Calculated properties

When 2H-Au (under uniaxial strain of -0.5% in the [11-20] direction) is calculated with GGA-PBEsol (remark: without LO-TO splitting), the highest-frequency Γ mode without LO–TO splitting is 145 1/cm.
When KAsO3 in R-3 is calculated with GGA-PBEsol (remark: without LO-TO splitting), the highest-frequency Γ mode without LO–TO splitting is 712 1/cm.
When AlAsSiSe in P3m1 (uniaxial strain ∥ [11-20]: +2%, transverse dimensions constant) is calculated with rVV10 (remark: without LO-TO splitting), the highest-frequency Γ mode without LO–TO splitting is 472 1/cm.
When Zn2CdHgS3Se in Amm2 (+1.5% biaxial strain in the (100) plane) is calculated with Stillinger-Weber (force field) (remark: without LO-TO splitting), the highest-frequency Γ mode without LO–TO splitting is 426 1/cm.
We ran HISS on hcp Ti (ε_biax = +2.4% in the (10-10) plane, all other strains zero) (remark: without LO-TO splitting) and found that its highest-frequency Γ mode without LO–TO splitting is 190 1/cm.
When HfSnPtSe6 in R3 (biaxial ε∥ = -1.2%, (0001) plane) is calculated with PET-OMat-S+D3(BJ) (machine-learned potential) (remark: without LO-TO splitting), the highest-frequency Γ mode without LO–TO splitting is 229 1/cm.
When SiSTe in R-3m (biaxial ε∥ = -1.5%, (0001) plane) is calculated with HSE06+D3(BJ) (remark: without LO-TO splitting), the highest-frequency Γ mode without LO–TO splitting is 466 1/cm.
When Cu3PSe4 in I-42m is calculated with optPBE-vdW (remark: without LO-TO splitting), the highest-frequency Γ mode without LO–TO splitting is 320 1/cm.
We ran PET-OMat-S (machine-learned potential) on Cd3MgSe2Te2 in P3m1 (remark: without LO-TO splitting) and found that its highest-frequency Γ mode without LO–TO splitting is 261 1/cm.
When InSnBi in F-43m is calculated with GGA-PBEsol (remark: without LO-TO splitting), the highest-frequency Γ mode without LO–TO splitting is 94 1/cm.
We ran GGA-PBEsol on CuHg2GaTe4 in Cm (constrained to the CuHg2InTe4 lattice) (remark: without LO-TO splitting) and found that its highest-frequency Γ mode without LO–TO splitting is 180 1/cm.
When Al3Ni2 in Immm is calculated with HSE06 hybrid DFT (remark: doubtful: it relaxed to a cell whose proportions differ from the given one's by over 8%; without LO-TO splitting), the highest-frequency Γ mode without LO–TO splitting is 375 1/cm.
We ran rVV10 on Sn2HfTe6 in C2/m (remark: without LO-TO splitting) and found that its highest-frequency Γ mode without LO–TO splitting is 154 1/cm.
When RuPt in P4/mmm is calculated with HSEsol (remark: without LO-TO splitting), the highest-frequency Γ mode without LO–TO splitting is 217 1/cm.
We ran GGA-PBEsol on Li2HgSnSeTe3 in Cm (remark: without LO-TO splitting) and found that its highest-frequency Γ mode without LO–TO splitting is 371 1/cm.
We ran GGA-PBEsol on Sc3As2S in Immm (at 5 GPa) (remark: without LO-TO splitting) and found that its highest-frequency Γ mode without LO–TO splitting is 320 1/cm.
Experiment gives KO (Cmce) a highest zone-centre phonon of 762 cm⁻¹ (powder, Raman). We ran r2SCAN meta-GGA on KO in P63/mmc (remark: without LO-TO splitting) and found that its highest-frequency Γ mode without LO–TO splitting is 795 1/cm.
When AcAg2BS4 in I222 (under uniaxial strain of -3.6% in the [100] direction) is calculated with r2SCAN meta-GGA (remark: without LO-TO splitting), the highest-frequency Γ mode without LO–TO splitting is 627 1/cm.
When TiTaMnNi in F-43m is calculated with GGA-PBEsol (remark: without LO-TO splitting), the highest-frequency Γ mode without LO–TO splitting is 259 1/cm.
We ran GGA-PBEsol on ordered SrS0.5Te0.5 in R-3m (remark: without LO-TO splitting) and found that its highest-frequency Γ mode without LO–TO splitting is 189 1/cm.
When TaAgGa2 in P4/mmm is calculated with MACE-MPA-0 (machine-learned potential) (remark: without LO-TO splitting), the highest-frequency Γ mode without LO–TO splitting is 181 1/cm.
We ran GGA-PBEsol on Be2Zn2TeSe3 in Pm (ε_biax = +2% in the (100) plane, all other strains zero) (remark: without LO-TO splitting) and found that its highest-frequency Γ mode without LO–TO splitting is 480 1/cm.
We ran GGA-PBEsol on CsLiHgTe2 in I-4m2 (remark: without LO-TO splitting) and found that its highest-frequency Γ mode without LO–TO splitting is 265 1/cm.
We ran PET-OMat-S (machine-learned potential) on LaTi2Ni in P4/mmm (constrained to the LaSc2Ni lattice) (remark: without LO-TO splitting) and found that its highest-frequency Γ mode without LO–TO splitting is 166 1/cm.